- LaBiAl$_2$O$_6$ [R3, No. 146], biaxial ε$_∥$ = +1%, (0001) plane: DFT (LDA) volume 10.8 A^3/atom
- indium orthotantalate [Cmmm, No. 65]: HISS volume 12.1 A^3/atom; vs measured: InTaO4 (P2/c): volume = 11.98 Å³/atom (diffraction)
- CaMgVI$_6$ [P312, No. 149]: r²SCANh calculated bandgap 3.58 eV
- HfGe2 [Fddd]: LAK density of electronic states g(E) within roughly 0.2 eV on either side of the Fermi level 0.295 states/eV per atom
- InGaAl₂P₄ [R3m]: HSE12s calculated bandgap 1.79 eV
- sodium metaantimonite [C2/c, No. 15]: DFT (r2SCAN) m$_e$* 0.40 mₑ
- CsKAg$_2$ZrS$_4$ [P2, No. 3], biaxial ε$_∥$ = +1.2%, (010) plane: DFT-PBEsol E$_{strain}$ 1.373 meV/atom, mean in-plane stress σ$_∥$ (positive = tensile) 0.664 GPa
- hcp aluminium [P6$_3$/mmc, No. 194]: MS2 volume 16.4 A^3/atom; vs measured: Al (Fm-3m): volume = 16.41 Å³/atom (diffraction)
- Pd$_6$In$_3$Ti$_2$Ga [Cmmm, No. 65]: DFT-PBEsol density of electronic states g(E) within roughly 0.4 eV on either side of the Fermi level 0.507 states/eV per atom, G$_{VRH}$ 44.13 GPa, polycrystalline Young's modulus (Hill) 120.5 GPa, isotropic Poisson ratio (VRH) 0.365, longitudinal wave speed c$_L$ in a polycrystal 4.585 km/s, polycrystalline transverse sound velocity 2.113 km/s
- t-hafnium dioxide, biaxial ε$_∥$ = +1.2%, (100) plane: DFT (r2SCAN) mean high-frequency relative permittivity 4.705, directionally averaged long-wavelength refractive index 2.169; vs measured: unstrained HfO2 (phase not stated): electronic permittivity = 4 (from refractive index squared), refractive index = 1.95 (infrared)
- Zr$_2$PtS$_4$Se$_2$ [P3m1, No. 156]: HSE06+D3(BJ) (remark: without LO-TO splitting) ω$_{max}$(Γ) 364 1/cm
- Be$_3$ZnSeTe$_3$ [Pm, No. 6], (100) biaxial strain, ε$_∥$ = +2%, ε$_⊥$ = 0: DFT (r2SCAN) frequency of the lowest Γ-point optical mode (negative values denote imaginary frequencies) 59.25 1/cm
- RuAl$_2$ [I4/mmm, No. 139]: PET-OMAD-S (machine-learned potential) volume 13.7 A^3/atom
- Mn$_4$Pd$_3$Pt [P4/mmm, No. 123]: PBEsol+DMFT (remark: not the ground state) highest long-lived on-site d-electron moment in the paramagnetic (PM) phase 3.998 Bohr magnetons, largest instantaneous d-shell magnetic moment 4.084 Bohr magnetons
- Sr$_2$FeO$_2$F$_2$ [I4/mmm, No. 139], uniaxial strain ε = -2.4% along [110]: optB88-vdW density of electronic states g(E) within roughly 0.2 eV on either side of the Fermi level 0.334 states/eV per atom, spin polarization P close to the Fermi level -74.83 %, highest spin moment of any atom 2.899 Bohr magnetons
- Pb$_2$Sn$_2$HgS$_5$ [Cm, No. 8], biaxial ε$_∥$ = +0.75%, (010) plane: DFT-PBEsol (remark: without LO-TO splitting) ω$_{max}$(Γ) 305 1/cm
- BaRh$_2$Mg$_3$ [P6/mmm, No. 191]: optB88-vdW (remark: doubtful: it includes the strain energy of another functional's geometry) E$_f$ -0.38 eV per atom
- Sr$_2$TlTaO$_6$ [C2/m, No. 12]: DFT-PBEsol Debye temperature (elastic) 352.1 K
- LuGa2N3 [Imm2]: DFT-PBEsol total (electronic + ionic) dielectric constant 11.3
- MoSi [P213]: TPSS density of electronic states g(E) within roughly 0.2 eV on either side of the Fermi level 0.670 states/eV per atom
- In$_5$NP$_2$As$_2$ [R3m, No. 160], under 2 GPa: DFT (r2SCAN) frequency of the lowest Γ-point optical mode (negative values denote imaginary frequencies) 31.53 1/cm
- titania-II [Pbcn, No. 60], under +1.8% shear between [001] and [100]: GFN1-xTB (tight binding) E$_{strain}$ 0.963 meV/atom, shear stress component 1.866 GPa
- Ta2PtGa3 [R-3m]: BEEF-vdW density of electronic states g(E) within roughly 0.2 eV on either side of the Fermi level 0.392 states/eV per atom
- LaPdSi [P-6m2], +1.2% uniaxial strain along [1-100]: DFT-PBEsol calculated bandgap 0.00 eV